{"compound": "SeO2", "space_group": "Cc", "method": "rev-vdW-DF2", "remark": "doubtful: it relaxed to a cell whose proportions differ from the given one's by over 8%", "average volume per atom [Å³/atom]": 15.8, "measured": "SeO2 (P42/mbc): volume 14.75 Å³/atom (286 K, diffraction)"}
{"compound": "Cr5Mo3", "space_group": "P4/mmm, No. 123", "method": "DFT (r2SCAN)", "formation energy per atom [eV/atom]": 0.25}
{"compound": "BeGe2P4Sn", "space_group": "I-4, No. 82", "method": "TM", "remark": "doubtful: it relaxed to a cell whose proportions differ from the given one's by over 8%", "DOS near E_F (about ±0.2 eV) [states/eV per atom]": 0.347}
{"compound": "Bi4Cd3Cu4Ge", "space_group": "P-43m, No. 215", "method": "hybrid DFT (HSE06)", "DOS near E_F (about ±0.4 eV) [states/eV per atom]": 0.254}
{"compound": "MnP2SrV", "space_group": "I-4m2, No. 119", "method": "DFT-PBEsol", "remark": "doubtful", "a [Å]": 3.759, "lattice constant c [Å]": 12.29, "volumetric mass density [g/cm^3]": 4.885, "average nearest-neighbour interatomic distance [Å]": 2.495}
{"compound": "GaNi5Si", "space_group": "P4/mmm, No. 123", "method": "SevenNet-l3i5 (machine-learned potential)", "bulk modulus B [GPa]": 171}
{"compound": "C4H5IN2O", "space_group": "P-1, No. 2", "system": "at 2 GPa", "method": "rVV10", "orientationally averaged effective hole mass (harmonic average) [m_e]": 2.329}
{"compound": "MgNa4Se6Si2", "space_group": "C2, No. 5", "method": "DFT-PBEsol", "remark": "doubtful", "electron effective mass [m_e]": 0.74}